DFT results

Within MACE-MPA-0 (machine-learned potential), a Br atom occupying a Se lattice site (site 1 of 2) in KNaLi₂Se₂ (P4mm, no. 99) (1 in 8) is found to have a substitution energy of -0.04 eV.
Sb₄S₃Se₃ (Pmn2₁, no. 31) was studied in r²SCAN+D3(BJ), where its volume equals 26.1 Å³ per atom.
Within DFT (LDA), a freestanding sheet of MnBi₂Te₄ (R-3m, no. 166) (2 layers) is found to have an ionization energy of 4.76 eV.
The (010) surface plane of CdZnTe₂ (Cm, no. 8) (8.8 Å film) was studied in DFT (r2SCAN), where its ionization energy equals 5.51 eV.
An As atom occupying a Ge lattice site in WGeSi (I4mm, no. 107) (1 in 9) was studied in DFT (PBEsol), where its substitution energy equals 0.44 eV.
The (110) surface plane of Fe₂CoNi (P4/mmm, no. 123) (4.1 Å film) was studied in BLYP, where its largest spin moment on one atom equals 2.873 μB.
A sheet of SnGeSSe3 (Cm) (4 layers) was studied in PBE+D3(BJ), where its calculated smallest direct gap equals 0.290 eV.
Within DFT (LDA), a neutral vacant Cl site (5-fold site) in Rb₃Cr₂Cl₉ (P6₃/mmc, no. 194) (28-atom cell) is found to have a net spin moment of the cell of 13 μB and a largest spin moment on one atom of 3.901 μB.
Within PET-OMat-S (machine-learned potential), the (101) surface plane of FeCu₄Al₅ (P4/mmm, no. 123) (8.6 Å film) is found to have a surface energy of 1.58 J/m².
A (110) film of HgSe (about 9 Å thick, with Te for the outermost Se) was studied in WC, where its ionization energy equals 4.80 eV.
Within DFT (PBEsol), the (100) surface plane of o-hafnium dioxide (Pca2₁, no. 29) (10.5 Å film) is found to have an electron affinity of 3.07 eV. As measured, HfO2 (phase not stated) has an electron affinity of 2.5 eV.
Ni₂Cu₃Al₅ (Cm, no. 8) was studied in DFT (PBEsol), where its calculated band gap equals 0.00 eV.
magnesium metavanadate (MgV₂O₆) (C2/m, no. 12) was studied in DFT (LDA), where its mean electronic relative permittivity equals 5.727 and its long-wavelength refractive index (mean over directions) equals 2.393.
Within DFT (PBE), the (11-20) surface plane of TaNbN₂ (P-6m2, no. 187) (8.9 Å film) is found to have a work function of 3.96 eV.
The (100) surface plane of sodium azide (NaN₃) (C2/m, no. 12) (14.8 Å film) was studied in optB86b-vdW, where its electron affinity equals 1.60 eV.
Cs₄Hg₂Te₃S (Pm, no. 6) was studied in PET-MAD-S 1.6 (machine-learned potential), where its transverse speed of sound in a polycrystal equals 0.925 km/s and its elastic Debye temperature equals 86.35 K.
Within DFT (PBEsol), 3R-molybdenum(IV) sulfide is found to have a calculated band gap of 0.74 eV.
Within DFT (r2SCAN), AlInP₂ (P-4m2, no. 115) is found to have an elastic Debye temperature of 394.9 K.
Within DFT (r2SCAN), a Sb atom occupying a Ta lattice site in ZrTaTe₄ (P-3m1, no. 164) (1 in 4) is found to have a density of states within about 0.4 eV of the Fermi level of 0.333 states/eV per atom.
marcasite-type cobalt ditelluride was studied in hybrid DFT (HSE06), where its calculated band gap equals 0.00 eV. When it is measured, the band gap is 0 eV (a metal, no gap).
Within DFT (PBEsol), Cs₂MnH₃F₃ (Fmm2, no. 42) is found to have a calculated band gap of 1.51 eV.
Within PET-MAD-S 1.6 (machine-learned potential), In₂CTe (R3m, no. 160) is found to have an elastic constant C44 of 15.57 GPa.
Within DFT (PBE), zinc blende beryllium sulphide (F-43m, no. 216) is found to have a static dielectric constant of 7.3.
Mo3InTe3 (P63/m) was studied in DFT (r2SCAN), where its formation energy equals -0.30 eV per atom.
Within DFT (PBEsol), Ti substituting for Sc (site 2 of 2) in ScAlO3 (R3) (1 in 8) is found to have a net spin moment of the cell of 1 μB and a largest spin moment on one atom of 0.558 μB.
The (10-10) surface plane of manganese bismuthide (MnBi) (P6₃/mmc, no. 194) (3.7 Å film) was studied in DFT (PBEsol), where its magnetic moment equals 1.77 μB per atom.
Within MACE-MPA-0 (machine-learned potential), Ga4AlAs5 (Imm2) is found to have a transverse speed of sound in a polycrystal of 2.654 km/s and an elastic Debye temperature of 307.2 K.
The (10-10) surface plane of MnNbC₂ (P6₃/mmc, no. 194) (9.8 Å film) was studied in DFT (PBEsol) (remark: doubtful), where its calculated band gap equals 0.00 eV.
The (001) surface plane of monoclinic InGaO₃ (C2/m, no. 12) (11.8 Å film) was studied in SevenNet-l3i5 (machine-learned potential), where its surface energy equals 1.23 J/m².
The (10-11) surface plane of CaZn₂As₂ (P-3m1, no. 164) (6.4 Å film) was studied in PW91, where its ionization energy equals 4.81 eV.
Within optB88-vdW, the (100) surface plane of hafnium germanate (HfGeO₄) (Cmmm, no. 65) (6.5 Å film) is found to have an ionization energy of 8.15 eV.
Within hybrid DFT (HSE06), the (010) surface plane of TaNbO₅ (Cm, no. 8) (9.6 Å film) is found to have an ionization energy of 7.21 eV.